Measurements on Co2Sr2O5 (Ima2) find a = 5.47, b = 5.574, c = 15.745 Å (brownmillerite, on the paper's own axes). We ran revPBE+D3 on Co₂Sr₂O₅ (Ima2, #46) and found that its a is 16.261 Å, its cell parameter along the b axis is 5.413 Å and its lattice parameter c is 5.339 Å. Experimentally, RbSb (P212121) has a band gap of 0.88 eV. When RbSb (P2₁2₁2₁, #19) (based on the r²SCAN-rVV10 crystal structure) is calculated with an optimally tuned hybrid with spin-orbit coupling, the computed band-gap energy is 1.35 eV. In the lab, Co (P63/mmc) shows an ordered moment of 1.71 μB (powder, for Co). When α-cobalt metal (P6₃/mmc, #194) is calculated with optB86b-vdW, the spin contribution to the Co magnetic moment is 1.65 μB. Measurements on AgAlSe2 (I-42d) find a volume of 23.83 Å³/atom (diffraction). We ran LDA on chalcopyrite silver aluminium diselenide (I-42d, #122) and found that its mean atomic volume is 23.3 Å³ per atom. Experimentally, MgTi2O5 (Cmcm) has a bulk modulus of 165 GPa (karrooite, pseudobrookite type, ordered cations, isothermal, K' fixed at 4, high-pressure X-ray diffraction). We ran r2SCAN on pseudobrookite magnesium dititanate and found that its bulk modulus B0 is 179 GPa. As measured, RuAl (Pm-3m) has a formation enthalpy of -120 kJ/mol. We ran PBE0 on B2 ruthenium monoaluminide (Pm-3m, #221) and found that its formation energy per atom is -0.84 eV per atom. In the lab, BiI3 (R-3) shows a = 7.5, c = 20.68 Å (BiI3 type). When rhombohedral bismuth(III) iodide is calculated with vdW-DF2, the a is 7.889 Å and the lattice parameter c is 21.513 Å. When V₄Ba₃O₁₃ (C2/c, #15) is calculated with HSEsol, the electronic part of the relative permittivity (εel) is 3.21. When Ni3S2 (R32) is calculated with HSEsol, the spin contribution to the Ni magnetic moment is 0.00 μB. Measurements on In3CuK2Se6 (C2/c) find a volume of 28.88 Å³/atom (293 K, diffraction). When In₃CuK₂Se₆ (C2/c, #15) is calculated with revPBE+D3 (remark: it relaxed far from the starting structure), the mean atomic volume is 28.3 Å³ per atom. When GaVMn2 (Fm-3m) is measured, the volume is 14.15 Å³/atom (diffraction). We ran BLYP on L21 GaVMn₂ and found that its mean atomic volume is 12.8 Å³ per atom. In the lab, LaOBr (P4/nmm) shows a band gap of 5.35 eV (powder, diffuse reflectance). We ran r2SCANh on LaOBr (lanthanum oxide bromide) (P4/nmm, #129) and found that its computed smallest direct band-gap energy Eg,dir is 5.17 eV. In experiments on C (P63/mmc), a = 2.456, c = 6.706 Å (graphite). When graphite (carbon) (P6₃/mmc, #194) is calculated with vdW-DF3-opt2, the a is 2.463 Å and the lattice parameter c is 6.601 Å. Experiment gives La2Ti2O7 (P21) an optical gap of 4.0 eV. We ran B3LYP on La2Ti2O7 (P21) and found that its computed band-gap energy is 4.92 eV. Measurements on TiOBr (Pmmn) find a volume of 18.77 Å³/atom (diffraction). When TiOBr (titanium(III) oxybromide) (Pmmn, #59) is calculated with revPBE+D3, the mean atomic volume is 17.3 Å³ per atom. We ran PBEsol on InCsTe₂ (C2/c, #15) and found that its formation energy per atom is -0.71 eV per atom.